{"formula": "ordered Sc0.5Al0.5N", "sg": "R-3m", "case": "R-3m ordered phase, 12% dissimilar pairs", "xc": "PET-OMat-S (machine-learned potential)", "formation energy per atom [eV/atom]": -1.54}
{"formula": "Ta2PtNiSi4", "sg": "Pm", "xc": "revPBE", "remark": "doubtful: it includes the strain energy of another functional's geometry", "formation energy per atom [eV/atom]": -0.39}
{"formula": "Ta3Si4C5Ge2", "sg": "Cm", "xc": "MACE-MPA-0 (machine-learned potential)", "formation energy per atom [eV/atom]": 0.09}
{"formula": "Ca2MnCuO6", "sg": "P4/mmm", "xc": "DFT-PBEsol", "formation energy per atom [eV/atom]": -1.86}
{"formula": "NaLiNb2O6", "sg": "R3", "xc": "DFT-r2SCAN", "remark": "doubtful: it includes the strain energy of another functional's geometry", "formation energy per atom [eV/atom]": -2.67}
{"formula": "LiGa", "sg": "Fd-3m", "measured": "formation enthalpy = -69 kJ/mol (by direct reaction calorimetry)", "xc": "DFT-r2SCAN", "formation energy per atom [eV/atom]": -0.38}
{"formula": "Ni3Cu3Sn2", "sg": "R3m", "xc": "DFT-PBEsol", "formation energy per atom [eV/atom]": -0.07}
{"formula": "NiCuAl2", "sg": "P4/mmm", "xc": "SevenNet-0 (machine-learned potential)", "remark": "doubtful: it relaxed to a cell whose proportions differ from the given one's by over 8%", "formation energy per atom [eV/atom]": -0.45}
{"formula": "Nb3In", "sg": "Pm-3n", "xc": "PET-OMAD-S (machine-learned potential)", "formation energy per atom [eV/atom]": -0.01}
{"formula": "SeS", "sg": "P1", "case": "P1 ordered phase, 33% dissimilar pairs", "xc": "PBE+D3(BJ)", "formation energy per atom [eV/atom]": -0.02}
{"formula": "Ba2Ni2OS2F2", "sg": "I4/mmm", "xc": "DFT-PBEsol", "formation energy per atom [eV/atom]": -1.94}
{"formula": "KAlGeO4", "sg": "P31c", "xc": "DFT-r2SCAN", "formation energy per atom [eV/atom]": -2.51}
{"formula": "B6N3AsP2", "sg": "P31m", "xc": "DFT (LDA)", "formation energy per atom [eV/atom]": -0.30}
{"formula": "TiReSe4", "sg": "P21/m", "xc": "optB88-vdW", "formation energy per atom [eV/atom]": -0.71}
{"formula": "Mn2OSe", "sg": "R-3m", "xc": "DFT-PBEsol", "formation energy per atom [eV/atom]": -0.62}
{"formula": "AuAg2Sb", "sg": "P-6m2", "xc": "DFT-PBE", "formation energy per atom [eV/atom]": 0.13}